Task: estimate the GW (G0W0 from PBE) result for CsPbBr2I [P4/mmm, tetragonal] ((100) biaxial strain, ε = +1.6%).
Answer: theoretical smallest direct gap 2.142 eV

Q: What does PBE give for Ruddlesden-Popper Sr2MnO4 ((001) plane strained biaxially by +1.6%, remaining dimensions unchanged)?
A: The hole mass (harmonic mean over directions) is 2.203 m_e, the largest spin moment on one atom is 2.627 μB, the energy relative to the unstrained cell is 5.506 meV/atom and the mean in-plane stress, positive in tension is 4.353 GPa.
In the lab, unstrained Sr2MnO4 (K2NiF4 type, I4/mmm) shows an ordered moment of 2.42 μB (for Mn, along c, neutron diffraction).

Q: What does LDA give for gallium arsenide [P63/mmc, hexagonal] (pressurized to 1.5 GPa)?
A: The density of states within about 0.2 eV of the Fermi level is 0.254 states/eV per atom and the mean Fermi velocity is 6.147 10⁵ m/s.

Q: What does PBEsol give for Co3Ag [P-6m2, hexagonal]?
A: The formation energy is 0.26 eV per atom.

Q: What does PBE give for rubidium [I41/amd, tetragonal]?
A: The density of states within about 0.2 eV of the Fermi level is 0.883 states/eV per atom and the mean Fermi velocity is 6.275 10⁵ m/s.

Q: What does MS2 give for Al3P2As [P3m1, trigonal] (uniaxial strain ε = +1.5% along [0001])?
A: The energy relative to the unstrained cell is 2.298 meV/atom and the uniaxial stress, positive in tension is 2.309 GPa.

Q: What does PET-OMat-S (machine-learned potential) give for TlGaSeTe [P3m1, trigonal] (remark: doubtful: it includes the strain energy of another functional's geometry)?
A: The formation energy is -0.25 eV per atom.

Task: estimate the r2SCAN result for YIn4N5 [C2/m].
Answer: volume 13.0 Å³ per atom

Q: What does CHGNet 0.3.0+D3(BJ) (machine-learned potential) give for In5Sc3N8 [Cmm2, orthorhombic] ((010) biaxial strain, ε = -1.5%)?
A: The energy relative to the unstrained cell is 2.448 meV/atom and the mean in-plane stress, positive in tension is -1.588 GPa.

Task: estimate the MACE-MPA-0+D3(BJ) (machine-learned potential) result for W3MoTeSe7 [Pm, monoclinic] ((001) biaxial strain, ε = +3%).
Answer: energy relative to the unstrained cell 24.02 meV/atom and mean in-plane stress, positive in tension 5.757 GPa

Task: estimate the r2SCAN result for YAl3B2N6 [P3m1].
Answer: formation energy -0.51 eV per atom

Task: estimate the PBEsol result for EuCdZnP2 [P3m1, trigonal] ((11-20) biaxial strain, ε = -3%) (remark: doubtful).
Answer: density of states within about 0.2 eV of the Fermi level 0.338 states/eV per atom and spin polarisation near the Fermi level 81.70 %

Task: estimate the PET-OMat-S (machine-learned potential) result for HfTi2Si3 [Cmmm, orthorhombic] (pressurized to 12 GPa).
Answer: volume 14.4 Å³ per atom

Q: What does r2SCAN give for 4H-silicon carbide [P63mc, hexagonal] (P63mc (form 1) before relaxation) (remark: doubtful: it includes the strain energy of another functional's geometry)?
A: The energy relative to the P3m1 structure is 0.05 meV/atom.

Task: estimate the PBEsol result for MgZnSn2O6 [R3] (-1.5% biaxial strain in the (0001) plane).
Answer: strain normal to the (0001) plane 1.260 %

Task: estimate the LDA result for ScGe2SbTe5 [P3m1, trigonal] (uniaxial strain ε = +1% along [11-20]).
Answer: hole mass (harmonic mean over directions) 0.117 m_e

Task: estimate the PBE result for LiPdO6Cl [P312, trigonal].
Answer: elastic constant C33 74.07 GPa, elastic constant C44 4.68 GPa and Poisson's ratio (Hill average) 0.332

Q: What does rev-vdW-DF2 give for manganese phosphorus triselenide [R-3, rhombohedral] (+4.5% [11-20]/[1-100] shear strain) (remark: doubtful)?
A: The electron effective mass is 2.00 electron masses.

Q: What does HSEsol give for cuprite cuprous oxide ((111) biaxial strain, ε = +1.2%)?
A: The theoretical smallest direct gap is 2.019 eV.
Experimentally, unstrained Cu2O (Pn-3m) has a band gap of 2.17 eV (300 K, direct).

Task: estimate the SevenNet-l3i5 (machine-learned potential) result for HfNbAlC [P3m1, trigonal].
Answer: shear modulus (Hill average) 68.78 GPa, Young's modulus (Hill average) 178.8 GPa, highest zone-centre vibration of the computed cell 573.9 cm⁻¹, energy relative to the P-3m1 order -10.47 meV/atom, Poisson's ratio (Hill average) 0.299 and longitudinal speed of sound in a polycrystal 5.420 km/s

Task: estimate the r2SCAN result for TiIrCo2 [P4/mmm] (+0.5% biaxial strain in the (110) plane).
Answer: volume 12.4 Å³ per atom

Q: What does PBE+D3(BJ) give for 2H-tin disulfide (uniaxial strain ε = -1% along [11-20])?
A: The static dielectric constant is 15.6.
Experimentally, unstrained SnS2 (P-3m1) has a static permittivity of 17.8 (in the basal plane).

Task: estimate the r2SCAN result for Th2SbO2I [P4mm, tetragonal] (remark: doubtful: it relaxed to a cell whose proportions differ from the given one's by over 8%).
Answer: bulk modulus 28 GPa

Task: estimate the PBE+SOC result for a sheet of MoSSe (+2% biaxial strain in its plane) (remark: doubtful).
Answer: ionization energy 5.20 eV

Task: estimate the PBE result for tantalum arsenide [P-6m2, hexagonal] ((0001) biaxial strain, ε = +3%) (remark: without LO-TO splitting).
Answer: highest zone-center phonon 235 cm⁻¹
Experimentally, unstrained TaAs (non-centrosymmetric body-centred tetragonal, I41md) has a highest zone-centre phonon of 260.9 cm⁻¹ (single crystal, 300 K, polarized Raman scattering).

Task: estimate the PBE result for Dy3Cr2Si2As [Cmcm, orthorhombic].
Answer: volume 19.4 Å³ per atom

Task: estimate the rVV10 result for W3Se4Te2 [P3m1, trigonal] (in the unit cell of Pt3Se4Te2).
Answer: mean distance to the nearest neighbour 2.663 Å and mean distance from the W site to its 6 nearest neighbours 2.685 Å

Task: estimate the PBEsol result for Al3GaO6 [R3, rhombohedral] (pressurized to 12 GPa).
Answer: theoretical band gap 5.28 eV
Experiment gives Al3GaO6 (alloy, R-3c) a band gap of 7.88 eV (film, XPS energy-loss onset).

Task: estimate the MACE-MPA-0 (machine-learned potential) result for W3MoSi8 [P2/m, monoclinic] ((010) plane strained biaxially by -3.6%, remaining dimensions unchanged).
Answer: energy relative to the unstrained cell 91.48 meV/atom and mean in-plane stress, positive in tension -32.52 GPa

Q: What does PET-OMat-S (machine-learned potential) give for CoSnN2 [P3m1, trigonal] (remark: without LO-TO splitting)?
A: The highest zone-center phonon is 493 cm⁻¹.

Q: What does MACE-MPA-0 (machine-learned potential) give for La2NiAlO6 [P4/mmm, tetragonal]?
A: The volume is 11.4 Å³ per atom.

Q: What does PBE give for 2H-copper gallium oxide ((0001) biaxial strain, ε = -1%)?
A: The static dielectric constant is 10.5.